Compound  Space group  System  Theory  Remark  Result  lab value
MnNi2O4  Fd-3m  -  SevenNet-l3i5 (machine-learned potential)  not the ground state  shear modulus (Hill average) 43.23 GPa; Young's modulus (Hill average) 118.3 GPa; elastic constant C11 194.0 GPa; elastic constant C12 127.2 GPa; elastic constant C44 51.38 GPa; Poisson's ratio (Hill average) 0.368  -
Ge6SiC5  Cm  -  SevenNet-0 (machine-learned potential)  doubtful: it relaxed to a cell whose proportions differ from the given one's by over 8%  shear modulus (Hill average) 44.10 GPa; Young's modulus (Hill average) 116.4 GPa; Poisson's ratio (Hill average) 0.320; longitudinal speed of sound in a polycrystal 5.540 km/s; transverse speed of sound in a polycrystal 2.853 km/s; elastic Debye temperature 400.6 K  -
AsSbSeTe2  R3m  -  MACE-MPA-0+D3(BJ) (machine-learned potential)  -  shear modulus (Hill average) 15.75 GPa; Young's modulus (Hill average) 39.17 GPa; elastic constant C11 73.53 GPa; elastic constant C12 22.98 GPa; elastic constant C13 20.17 GPa; elastic constant C33 18.48 GPa  -
Pb2GeSiO8  Cmm2  -  SevenNet-l3i5 (machine-learned potential)  -  shear modulus (Hill average) 63.25 GPa; Young's modulus (Hill average) 163.5 GPa; Poisson's ratio (Hill average) 0.293; longitudinal speed of sound in a polycrystal 5.306 km/s; transverse speed of sound in a polycrystal 2.873 km/s; elastic Debye temperature 421.5 K  -
MgCdPI  P3m1  -  PBE+D3(BJ)  -  shear modulus (Hill average) 6.89 GPa; Young's modulus (Hill average) 19.03 GPa; elastic constant C11 68.49 GPa; elastic constant C12 36.95 GPa; elastic constant C13 7.96 GPa  -
PbSi2Ge3  Cm  cell parameters taken from SnSi2Ge3  MACE-MPA-0 (machine-learned potential)  -  shear modulus (Hill average) 25.94 GPa; Young's modulus (Hill average) 69.06 GPa  -
RuNiAl3  I4mm  -  PET-OMat-S (machine-learned potential)  -  shear modulus (Hill average) 89.82 GPa; Young's modulus (Hill average) 226.5 GPa; elastic constant C11 249.6 GPa; elastic constant C12 127.1 GPa; elastic constant C13 102.4 GPa; elastic constant C33 257.8 GPa  -
HfCo6Ge4Si2  P-6m2  -  MACE-MPA-0 (machine-learned potential)  -  shear modulus (Hill average) 93.14 GPa; Young's modulus (Hill average) 238.9 GPa; elastic constant C11 294.8 GPa; elastic constant C12 110.9 GPa; elastic constant C13 104.1 GPa; elastic constant C33 442.3 GPa  -
ScInN2  P4/mmm  -  MACE-MPA-0 (machine-learned potential)  -  shear modulus (Hill average) 115.3 GPa; Young's modulus (Hill average) 285.3 GPa; elastic constant C11 362.8 GPa; elastic constant C12 75.83 GPa; elastic constant C13 110.7 GPa; elastic constant C33 306.7 GPa  -
YbMg2Sb2  P-3m1  -  PET-OMat-S (machine-learned potential)  doubtful: it relaxed to a cell whose proportions differ from the given one's by over 8%  shear modulus (Hill average) 17.86 GPa; Young's modulus (Hill average) 47.99 GPa; elastic constant C11 70.70 GPa; elastic constant C12 49.06 GPa; elastic constant C13 35.04 GPa; elastic constant C33 81.67 GPa  -
HfW2ZrN2  P4mm  -  SevenNet-0 (machine-learned potential)  doubtful: it relaxed to a cell whose proportions differ from the given one's by over 8%  shear modulus (Hill average) 52.49 GPa; Young's modulus (Hill average) 137.9 GPa; elastic constant C11 279.2 GPa; elastic constant C12 149.6 GPa; elastic constant C13 93.50 GPa; elastic constant C33 99.10 GPa  -
ZnTe  -  -  CHGNet 0.3.0 (machine-learned potential)  -  shear modulus (Hill average) 6.41 GPa; Young's modulus (Hill average) 18.59 GPa; elastic constant C11 66.85 GPa; elastic constant C12 58.95 GPa; elastic constant C44 8.87 GPa; Poisson's ratio (Hill average) 0.450  shear modulus 23.4 GPa, Young's modulus 61.1 GPa, C11 71.5 GPa (cubic, single crystal, 298 K), C12 40.8 GPa (zincblende, 298 K), C44 31.15 GPa (cubic, single crystal, 298 K, constant E), Poisson's ratio 0.3